Calculated properties

Q: What does PBE0 give for WSTe in P-3m1 (-0.75% biaxial strain in the (0001) plane)?
A: The computed band gap is 1.30 eV.

Task: estimate the GLLB-SC result for Pb2MgMoO6 in I4/m (-3% biaxial strain in the (001) plane).
Answer: computed band gap 2.40 eV

Task: estimate the DFT (PBE) result for SrMgFeH6 in F-43m.
Answer: computed band gap 1.53 eV

Q: What does DFT (PBEsol) give for MgHgCu in Imma?
A: The computed band gap is 0.00 eV.

Task: estimate the HSE06 hybrid DFT result for Hf3ZrS5Se3 in Pm (+3% uniaxial strain along [100]).
Answer: computed band gap 1.22 eV

Task: estimate the DFT (PBEsol) result for PdIn2 in C2/m (on the lattice of AgIn2).
Answer: computed band gap 0.00 eV

Q: What does HSE06@PBE give for a two-dimensional crystal of tungsten(IV) telluride?
A: The computed band gap is 1.74 eV.

Q: What does DFT (PBE) give for Mg2PdZn in P4/mmm (-0.5% uniaxial strain along [001])?
A: The computed band gap is 0.00 eV.

Q: What does PBE0@PBE give for tantalum(V) oxide in Pmm2 (+1.6% uniaxial strain along [010])?
A: The computed band gap is 4.40 eV.
In experiments on unstrained Ta2O5 (phase not stated), the band gap is 4.2 eV (300 K).

Task: estimate the HSE06@PBE result for In3Ga4AlTe8 in P3m1.
Answer: computed band gap 0.71 eV

Q: What does DFT (PBE) give for V4ZrCN4 in R3m (at 7.5 GPa)?
A: The computed band gap is 0.00 eV.

Task: estimate the DFT (PBEsol) result for indium monoantimonide-I (-2% biaxial strain in the (111) plane).
Answer: computed band gap 0.00 eV
Experiment gives unstrained InSb (sphalerite, F-43m) a band gap of 0.17 eV (300 K, direct).

Q: What does DFT (PBEsol) give for rhombohedral perovskite potassium metaniobate (+0.8% biaxial strain in the (0001) plane)?
A: The computed band gap is 2.47 eV.

Task: estimate the rev-vdW-DF2 result for Zr3CN2 in P-3m1 (-0.75% biaxial strain in the (11-20) plane).
Answer: computed band gap 0.00 eV

Q: What does HSE06@PBE give for KLaSn2O6 in I-42m (-2.25% biaxial strain in the (001) plane)?
A: The computed band gap is 3.71 eV.

Q: What does revTPSS give for Zn4SnSiO8 in F-43m (+3.6% shear strain between [110] and [001])?
A: The computed band gap is 1.42 eV.

Q: What does DFT (PBE) give for LiRuGa2 in Fm-3m?
A: The computed band gap is 0.00 eV.

Q: What does HSE06@PBE give for ordered Ge1.5Si1.5N4 in R3?
A: The computed band gap is 4.72 eV.

Q: What does DFT (PBE) give for Sr2TiRuO6 in I4/m (-2% biaxial strain in the (110) plane)?
A: The computed band gap is 0.00 eV.

Q: What does GW (G0W0@PBE) give for AlSe in C2/m?
A: The computed band gap is 2.26 eV.

Q: What does HSE06@PBE give for YNbO4 in Cmmm (at 1.5 GPa)?
A: The computed band gap is 4.32 eV.
Experiment gives YNbO4 (C2/c) at ambient pressure a band gap of 4.4 eV (transmittance).

Q: What does DFT-LDA give for ZrTiTa2Si2 in Amm2?
A: The computed band gap is 0.00 eV.

Task: estimate the HSE06@PBE result for Ge4SSe2Te in Pm (+2.25% shear strain between [100] and [010]).
Answer: computed band gap 1.05 eV

Task: estimate the DFT (PBE) result for Hf2CN in R-3m (+1% biaxial strain in the (0001) plane, other dimensions held).
Answer: computed band gap 0.00 eV